First-principles data

Formula	Space group	Case	Functional	Remark	Result	measured
AlAgSe2	P3m1	-	PBEsol	-	energy relative to the I-42d structure 46.02 meV/atom	-
ThCdNa2Te4	P2/m	-	DSH	-	calculated smallest direct gap 1.815 eV	-
MoSi2-type Pd2Hf	-	-	r2SCAN+D3(BJ)-ATM	-	calculated band gap 0.0 eV	-
NbLaCa2O6	C2/m	-	r2SCAN+D3(BJ)-ATM	-	formation energy -3.3 eV/atom	-
Zr2SnS6	P-3m1	-	mBEEF	doubtful: it includes the strain energy of another functional's geometry	formation energy -1.3 eV/atom	-
Nb2CuS5O	P1	uniaxial strain ε = +1.5% along [010]	PET-OMAD-S (machine-learned potential)	-	volume 20 Å³/atom	-
In2Au2TeSe3	C2	-	MACE-MPA-0 (machine-learned potential)	-	volume 30 Å³/atom	-
Sn2AgNi2Pd	Cmmm	-	PBEsol	-	bulk modulus 125 GPa	-
MnMoV2	F-43m	-	PBEsol	-	volume 13 Å³/atom	-
ZrMo3S5Te3	P3m1	-	LDA	-	density of states within about 0.4 eV of the Fermi level 0.309 states/eV per atom; largest spin moment on one atom 0.004 μB	-
TiSn2S2Se4	P-3m1	-	r2SCAN+D3(BJ)	-	electron effective mass 0.54 m_e	-
Cd2Ag2Ba2S5	C2/m	-	r²SCAN	-	electron effective mass 0.26 m_e	-
Zr4CdGa	I422	-	r2SCAN+SOC	-	volume 21 Å³/atom	-
RhSn2	I4/mcm	+1% biaxial strain in the (001) plane	AM05	-	volume 20 Å³/atom	unstrained RhSn2 (I4/mcm): volume 19.25 Å³/atom (diffraction)
In2CdGeSbAs3	Cm	uniaxial strain ε = +0.75% along [010]	PBEsol	doubtful: differences from other cells or methods may come from unequal k-meshes, smearings or other settings	lowest optical phonon at the zone centre (negative if imaginary) 40.35 cm⁻¹	-
Co6Ti4ScLu	I4/mmm	pressure: 5 GPa	r²SCAN	-	volume 14 Å³/atom	-
AuLa2Si	Pmmm	-	optB88-vdW	-	formation energy -0.7 eV/atom	-
AlZn2AgS4	I-42m	-	r2SCAN+D4	-	volume 20 Å³/atom	-
Sb3O4Br	P4/mmm	-	M06	-	calculated smallest direct gap 3.076 eV; median energy of the optical transitions 7.295 eV	-
HgZn2Au6Pt3	Cmm2	-	PET-OMat-S (machine-learned potential)	-	bulk modulus 135 GPa	-
BeCd2O3	Imm2	-	MACE-MPA-0+D3(BJ) (machine-learned potential)	without LO-TO splitting	highest zone-center phonon 726 cm-1	-
InKRb2I3Br	Pm	-	r²SCAN	doubtful	hole mass (harmonic mean over directions) 1.538 m_e	-
AlNiPdZr	F-43m	-	LDA	doubtful: it includes the strain energy of another functional's geometry	formation energy -0.7 eV/atom	-
Hg2SeS	Cmmm	-	PBEsol+D3	-	highest zone-centre vibration of the computed cell 299.2 cm⁻¹; energy of mixing from HgS and HgSe in the P42/mnm structure 2.620 meV/atom	-
SnSe2	P-4m2	-	PET-OMat-S+D3(BJ) (machine-learned potential)	-	volume 29 Å³/atom	SnSe2 (P-3m1): volume 25.64 Å³/atom (diffraction)
Mg2Si	Fm-3m	-	HSE12s	-	volume 21 Å³/atom	volume 21.34 Å³/atom (diffraction)
half-Heusler CoMnTe	-	uniaxial strain ε = -3% along [111]	PET-OMat-S (machine-learned potential)	-	volume 17 Å³/atom	-
NaLuS2	R-3m	-1.5% biaxial strain in the (0001) plane	r²SCAN	-	strain normal to the (0001) plane 0.951 %	-
AuCuSb2Se4	I-4	-	r2SCAN+D3(BJ)	-	electron effective mass 0.63 m_e	-
Zr2SrKO6	P4/mmm	-	SevenNet-0 (machine-learned potential)	without LO-TO splitting	highest zone-center phonon 695 cm-1	-
CdI2-type HfS2	-	ε_biax = +1.5% in the (0001) plane	r2SCAN+D3(BJ)	-	lattice constant a 3.674 Å; lattice constant c 5.825 Å; density 5.916 g/cm³; mean distance to the nearest neighbour 2.546 Å; shortest distance from S to its first shell of neighbours 2.546 Å; longest distance from S to its first shell of neighbours 2.546 Å	unstrained HfS2 (CdI2 type, P-3m1): a = 3.635 Å; unstrained HfS2 (P-3m1): density 6.03 g/cm³
Sb2Se2Te	R3m	uniaxial strain ε = +2.4% along [1-100]	SevenNet-l3i5+D3(BJ) (machine-learned potential)	-	volume 28 Å³/atom	unstrained Sb2Se2Te (R3m): volume 28.79 Å³/atom (diffraction)